Computed values

crystal	symmetry	case	functional	result	expt.
monoclinic wolframite NbO₄Sc	-	Pb_Nb center, sublattice concentration 1/4	HSE	calculated largest Eg near the Fermi energy 3.564 eV; calculated gap between the highest occupied and lowest unoccupied levels 0.172 eV; total magnetic moment per cell 1 Bohr magnetons; largest on-site spin moment 0.308 Bohr magnetons	undoped NbO4Sc (monoclinic wolframite-type, P2/c): band gap 4.8 eV (powder, UV-vis diffuse reflectance)
monoclinic Al₃Ga₃N₅P	Cm, #8	neutral Alᵢ center, periodic cell with 36 atoms	r2SCAN+SOC	calculated largest Eg near the Fermi energy 0.553 eV; calculated gap between the highest occupied and lowest unoccupied levels 0.000 eV	-